TiCrB3 [Cmcm] by DFT-r2SCAN => nearest neighbours (B–B) 1.73 Å, nearest neighbours (Cr–B) 2.20 Å, nearest neighbours (Ti–B) 2.34 Å
Cu2PdMn [P4/mmm, No. 123] by DFT-r2SCAN (remark: metallic, and in good metals electrons carry most of the heat) => bulk over shear modulus 2.30, longitudinal sound speed 5.12 km/s, transverse sound speed 2.69 km/s, mean sound speed 3.01 km/s, Debye temperature 378 K, minimum lattice thermal conductivity 1.0 W/(m K)
CaSrBa2Sb2O [Immm, No. 71] by DFT-HSE06 => calculated band gap 0.90 eV
Ca2CoRu3B4 [P-4m2] by DFT-r2SCAN => field gradient Vzz (Ca) -4.53 ×10²¹ V/m², field gradient's asymmetry (Ca) 0.23, quadrupole coupling size (Ca) 4.47 MHz, highest NQR line (Ca) 0.954 MHz, field gradient Vzz (Co) -0.67 ×10²¹ V/m², field gradient's asymmetry (Co) 0.00
Cu4PdSr2Sb3 [P-4m2, No. 115] by DFT-r2SCAN => electrons per atom (filled shells, Pd 4d) 9.6, band centre from the Fermi level (filled shells, Pd 4d) -2.51 eV, electrons per atom (filled shells, Cu 3d) 9.8, band centre from the Fermi level (filled shells, Cu 3d) -3.05 eV, electrons per atom (filled shells, Sb 5s) 1.7, band centre from the Fermi level (filled shells, Sb 5s) -9.81 eV
WTa2Se2S4 [P3m1, No. 156] by r2SCAN+rVV10 => volume 20.5 Å³/atom
CaSr2As2 [Ibam, No. 72] by r2SCAN+rVV10 => field gradient Vzz (Sr) -6.35 ×10²¹ V/m², field gradient's asymmetry (Sr) 0.14, quadrupole coupling size (Sr) 46.8 MHz, highest NQR line (Sr) 7.79 MHz, field gradient Vzz (Ca) 2.12 ×10²¹ V/m², field gradient's asymmetry (Ca) 0.97
Zn11NiLa [C2/m, No. 12] by DFT-r2SCAN => field gradient Vzz (La) 7.00 ×10²¹ V/m², field gradient's asymmetry (La) 0.74, quadrupole coupling size (La) 34.9 MHz, highest NQR line (La) 7.04 MHz, field gradient Vzz (Ni) -1.32 ×10²¹ V/m², field gradient's asymmetry (Ni) 0.93
CrCuSr2O3S [P4/nmm, No. 129] by DFT-r2SCAN => gap slope with pressure 0.0 meV/GPa, calculated gap slope with log volume 0.00 eV, log moment slope with log volume 0.16, hydrostatic bulk modulus 101 GPa
Al3CuSc2 [R-3m, No. 166] by DFT-r2SCAN (remark: metallic, and in good metals electrons carry most of the heat) => electronic thermal conductivity by Wiedemann Franz at 300 K 47 W/(m K), bulk over shear modulus 1.39, longitudinal sound speed 7.19 km/s, transverse sound speed 4.36 km/s, mean sound speed 4.81 km/s, Debye temperature 557 K, minimum lattice thermal conductivity 1.3 W/(m K)
C5H3N3OS [C2/c, No. 15] by r2SCAN+rVV10 => hole mass (at 3° from the normal to the ab plane) 1.2 m_e, hole mass (at 3° from a) 2.1 m_e, hole mass (along b) 7.9 m_e
HfTlNaF6 [P-31c, No. 163] by DFT-r2SCAN => electrons per atom (filled shells, F 2p) 5.6, band centre from the valence band top (filled shells, F 2p) -2.64 eV
AlSc2B2 [Cmmm, No. 65] by DFT-r2SCAN => unscreened plasma energy of free electrons 3.88 eV, least unscreened plasma energy over polarisations 3.25 eV, lowest plasmon 17.71 eV, sunlight absorbed by an opaque piece 50 %, daylight through a 10 nm film 28 %, width of hyperbolic range 0.00 eV
rhombohedral beta-CuSCN by DFT-HSE06 => calculated least direct gap 3.77 eV, calculated band gap with spin-orbit coupling 3.36 eV [lab value: optical gap = 3.6 eV (β, p-type, absorption edge at 345 nm, diffuse reflectance); CuSCN (rhombohedral beta-CuSCN, R3m): smallest direct gap = 3.84 eV (film, UV-vis absorption)]
V2ZrScSb2 [I4mm, No. 107] by DFT-r2SCAN => resistivity times mean free path along worst axis 56.7 ×10⁻¹⁶ Ω m²
Zr2Mg2Sc3 [Cmmm, No. 65] by DFT-r2SCAN => plasma frequency 2.49 eV, rms Fermi velocity 2.83 ×10⁵ m/s, resistivity times mean free path 24.5 ×10⁻¹⁶ Ω m², lowest plasma frequency 2.10 eV, highest plasma frequency 2.67 eV, resistivity times mean free path along best axis 21.1 ×10⁻¹⁶ Ω m²
Nb4O5 [P42/nmc, No. 137] by DFT-HSE06 => sizes of the largest moments within atomic spheres (Nb) 0.20 μB
HfP2 [I4/mcm] by DFT-r2SCAN => colour CIELAB (L*) 70, colour CIELAB (a*) 0.00, colour CIELAB (b*) -4, colour CIELAB (C*) 4
Pd2AgS3 [P-3m1, No. 164] by r2SCAN+SOC => valence spin splitting 0.00 meV, valence spin splitting coefficient α 0.00 eV Å, conduction spin splitting 0.00 meV, conduction spin splitting coefficient α 0.00 eV Å
RuYLa2 [Pnma, No. 62] by DFT-r2SCAN => reflectance (450 nm) 59 %, reflectance (550 nm) 57 %, reflectance (633 nm) 56 %, reflectance (650 nm) 57 %
NiLaGeSi2 [I4mm, No. 107] by DFT-r2SCAN => bulk modulus 108 GPa
NaSrAmWO6 [Cm] by DFT-HSE06 => calculated band gap 3.05 eV
In2Mg2La2Ba [R-3m, No. 166] by DFT-r2SCAN => width of hyperbolic range 0.00 eV, mean interband ε2 from 800 to 2500 nm 31
HgK2Cl2F2 [Pbam, No. 55] by DFT-r2SCAN => electron density of states mass 0.62 m_e, effective density of conduction states at 300 K 1.2e+19 per cm³, distance to the next conduction band 0.31 eV, hole mass 1.8 m_e, hole density of states mass 5.2 m_e, effective density of valence states at 300 K 3e+20 per cm³